| compound | symmetry | case | functional | remark | result | measured |
|---|---|---|---|---|---|---|
| ordered Zr0.6Ti0.4Se2 | C2/m, #12 | - | rev-vdW-DF2 | - | atomic volume 23.7 Å³ per atom | - |
| Hg3STe2 | P1, #1 | - | MACE-MPA-0 (machine-learned potential) | - | VRH shear modulus G 8.40 GPa; Hill-averaged Young's modulus 21.10 GPa; highest Γ-point phonon frequency of the simulation cell 303.0 cm-1; Hill-averaged Poisson ratio 0.255; isotropic aggregate V_P 1.815 km/s; polycrystalline transverse sound velocity 1.041 km/s | - |
| WO3 | P-421m | -0.8% uniaxial strain along [001] | r²SCAN | - | cell parameter a 7.614 Å; c lattice constant 3.860 Å; ρ_calc 6.881 g/cm^3; average nearest-neighbor distance ⟨d_NN⟩ 1.799 Å; minimum first-shell distance around W 1.785 Å; longest W–X distance (X = first-shell neighbor) 2.088 Å | unstrained WO3 (P21/c): density 7.16 g/cm³ |
| LaMn2NSi | Cmcm, #63 | - | WC | - | total magnetic moment per atom 0.00 μ_B/atom | - |
| beta-InSe | P63/mmc | - | HSE06+D3 | - | calculated energy band gap 1.27 eV | band gap 1.28 eV |
| F4Sn | C2/c, #15 | - | r2SCAN+D3(BJ) | doubtful | atomic volume 10.9 Å³ per atom | F4Sn (I4/mmm): volume 13.01 Å³/atom (diffraction) |
| Ir2MnPt | Pmmm, #47 | - | MACE-MPA-0 (machine-learned potential) | - | Debye temperature derived from elastic moduli 342.8 K | - |
| F6NNbO2 | C2/m, #12 | at 1 GPa | vdW-DF-cx | - | calculated energy band gap 3.17 eV | - |
| Mg4IrPtAl2 | P-6m2 | - | PET-OMAD-S (machine-learned potential) | - | C44 45.23 GPa; Hill-averaged Poisson ratio 0.294; isotropic aggregate V_P 4.895 km/s; polycrystalline transverse sound velocity 2.643 km/s; Debye temperature derived from elastic moduli 338.7 K | - |
| SrMnP | P4/nmm | at 1.5 GPa | HSE06 | doubtful: the cell isn't fully relaxed | total magnetic moment per atom 1.29 μ_B/atom | - |
| Mo2S8TaTi | P-6m2, #187 | - | vdW-DF3-opt1 | - | E_form -1.17 eV atom⁻¹ | - |
| Hf2S4Te2V | P3m1, #156 | - | r2SCAN+D3(BJ) | - | mean density of states in a window of roughly ±0.2 eV centred on E_F 0.362 states/eV per atom; spin polarization ratio near the Fermi energy 61.34 %; maximum spin magnetic moment on a single atom 1.601 μB | - |
| In3PtZr4 | P4/mmm, #123 | - | GGA-PBEsol | - | atomic volume 20.4 Å³ per atom | - |
| Ag4ScSn | F-43m, #216 | - | SevenNet-0 (machine-learned potential) | - | isotropic aggregate V_P 3.658 km/s; polycrystalline transverse sound velocity 1.573 km/s; Debye temperature derived from elastic moduli 194.6 K | - |
| Mn5GaAl4 | P4/mmm | - | LAK | - | total magnetic moment per atom 1.68 μ_B/atom | - |
| Ba6Mn2N6O | R-3, #148 | - | PET-OMat-S (machine-learned potential) | without LO-TO splitting | ω_max(Γ) 730 cm-1 | - |
| Ge3PdRu5 | Amm2, #38 | on the lattice of PdPt5Ge3 | PBEsol+DMFT | - | long-time d-shell moment in the paramagnet (maximum over sites) 0.516 μB; maximum short-time (τ = 0) d-shell moment 1.635 μB; quasi-particle mass in units of the bare band mass 1.450 | - |
| Pb5SeTe5Zn | P3m1, #156 | - | r²SCAN | - | atomic volume 33.0 Å³ per atom | - |
| ordered Cs2AgP0.5As0.5 | Amm2, #38 | +0.8% biaxial strain in the (100) plane | HSE06 | - | calculated energy band gap 1.66 eV | - |
| tetragonal RuTa | - | -0.5% biaxial strain in the (100) plane | GGA-PBEsol | - | mean density of states in a window of roughly ±0.2 eV centred on E_F 0.996 states/eV per atom; average Fermi velocity 4.901 10⁵ m/s; ΔE vs. the undeformed cell 1.009 meV/atom; half-trace of the in-plane stress tensor (compression negative) -1.794 GPa | - |
| Bi2EuMg | I4/mmm, #139 | - | GGA-PBEsol | doubtful: the average over energy may be far from the value at the Fermi level itself, and can even change the other way | mean density of states in a window of roughly ±0.2 eV centred on E_F 1.296 states/eV per atom; spin polarization ratio near the Fermi energy 88.81 % | - |
| MgCdHgSe3 | C2221 | - | PET-MAD-S 1.6+D3(BJ) (machine-learned potential) | - | atomic volume 27.8 Å³ per atom | - |
| Co3FeSi2 | C2/m, #12 | at 10 GPa | HSE06 | - | calculated energy band gap 0.00 eV | - |
| Br6Rb2Zr | Fm-3m, #225 | - | PET-OMat-S (machine-learned potential) | - | atomic volume 37.1 Å³ per atom | - |
| FeMnNi4Pt4 | P4mm, #99 | - | GGA-PBEsol | not the ground state | total magnetic moment per atom 0.88 μ_B/atom | - |
| AgAlO8Se2 | C2/m, #12 | at 2 GPa | HLE17 | - | calculated direct band gap 3.188 eV | - |
| AlC2Cr2Ti | P63/mmc, #194 | +1.12% shear strain between [11-20] and [0001] | r²SCAN | - | calculated energy band gap 0.00 eV | - |
| In2ScSiTe2 | C2/c, #15 | at 1 GPa | GGA-PBEsol | - | atomic volume 25.3 Å³ per atom | - |
| ilmenite-type GeO3Zn | - | +0.75% shear strain between [0001] and [1-100] | HSE06 | - | average nearest-neighbor distance ⟨d_NN⟩ 1.894 Å; minimum first-shell distance around O 1.867 Å; longest O–X distance (X = first-shell neighbor) 2.007 Å | - |
| F4Nb | I4/mmm, #139 | - | HISS | - | mean density of states in a window of roughly ±0.2 eV centred on E_F 0.268 states/eV per atom | - |
| Mn7N2Ni | P4/mmm, #123 | - | HSE06 | doubtful | maximum spin magnetic moment on a single atom 3.866 μB | - |
| Fe3Ta2V | R-3m, #166 | spins parallel | GGA-PBEsol | - | atomic volume 12.9 Å³ per atom | - |